Computed values

According to r2SCAN, MgSc2Se (space group R-3m) has an atomic volume of 23.0 Å³/atom.
According to r2SCAN, ScZrW4 (space group No. 216) ((111)-plane biaxial strain: -2.25%) has an atomic volume of 17.9 Å³/atom.
According to SevenNet-0+D3(BJ) (machine-learned potential), CsKH2I4 (space group No. 97) has an atomic volume of 38.8 Å³/atom.
At the r2SCAN+SOC level, VAu (space group P4/mmm) shows an atomic volume of 15.1 Å³/atom.
According to r2SCAN+SOC, Y2InGaSe (space group No. 8) has an atomic volume of 24.2 Å³/atom.
According to optB88-vdW, PbZn2Te3 (space group Imm2) has an atomic volume of 34.6 Å³/atom.
At the LDA level, Ca2CdSe3 (space group No. 71) shows an atomic volume of 25.3 Å³/atom.
According to HSEsol, NbTaWMo (space group No. 47) has an atomic volume of 16.3 Å³/atom.
According to HISS, stannite Cu2CdSnS4 (space group No. 121) has an atomic volume of 21.3 Å³/atom.
At the HSE06 level, WMoPt2Al4 (space group No. 47) shows an atomic volume of 14.8 Å³/atom.
At the r2SCAN+D3(BJ) level, SiCl3Br (space group No. 31) shows an atomic volume of 30.0 Å³/atom.
At the HSE12s+SOC level, TiTa2Mo6 (space group No. 162) shows an atomic volume of 15.9 Å³/atom.
According to vdW-DF-cx, HfSnS4 (space group No. 164) ((0001)-plane biaxial strain: +1.5%) has an atomic volume of 22.5 Å³/atom.
At the GAM level, CdO (space group No. 176) shows an atomic volume of 21.1 Å³/atom. In experiments on CdO (Fm-3m), the volume is 12.94 Å³/atom (diffraction).
At the PBEsol level, NaBaBO3 (space group C2/m) shows an atomic volume of 13.3 Å³/atom. When it is measured, the volume is 13.52 Å³/atom (296 K, diffraction).
According to r2SCAN+D3(BJ), TiZr3SSe7 (space group No. 156) has an atomic volume of 24.3 Å³/atom.